DFT results

Compound; Symmetry; System; Functional; Remark; ΔE_f [eV per atom]; observed
Pd2CuRh3; P-62m; -; DFT-LDA; doubtful: it includes the strain energy of another functional's geometry; 0.20; -
Sn2Ge2SeS2Te; Pm; -; rev-vdW-DF2; -; -0.33; -
zinc tungsten oxide; C2/c; -; vdW-DF-cx; doubtful: it includes the strain energy of another functional's geometry; -1.99; ZnWO4 (P2/c): formation enthalpy = -1231 kJ/mol (298 K, Kubaschewski's thermochemical tables)
matlockite-type bismuthyl chloride; -; 2D form, 1 ML; PBE+D3(BJ); -; -1.33; -
α-cristobalite silicon dioxide; P43212; -; MACE-MPA-0 (machine-learned potential); -; -2.98; formation enthalpy = -906 kJ/mol (α-cristobalite, 298 K)
Ga7AlSrBa; Cm; -; DFT (PBE); -; -0.41; -
InScN2; R-3m; -; DFT-LDA; doubtful: it includes the strain energy of another functional's geometry; -1.35; -
LiNaO; Pnma; -; SevenNet-0 (machine-learned potential); -; -1.49; -
W3MoO12; P4; -; DFT (PBEsol); -; -2.13; -
W6Ta; C2/m; -; DFT (PBEsol); -; -0.06; -
SnTa2Se6; C2/m; -; MACE-MPA-0 (machine-learned potential); doubtful: it includes the strain energy of another functional's geometry; -0.58; -
ZrHf2S5Se; P3m1; -; PBE+D3(BJ); -; -1.62; -
Mn2Na6C2AsPO14; Pm; -; DFT (PBE); doubtful: it includes the strain energy of another functional's geometry; -1.76; -
MgAuCa6; C2/m; -; DFT (PBE); -; -0.17; -
brunogeierite (GeFe2O4); -; -; PW91; doubtful: it includes the strain energy of another functional's geometry; -1.38; -
K2La2Zr3SnO12; I4mm; -; SevenNet-0 (machine-learned potential); -; -2.93; -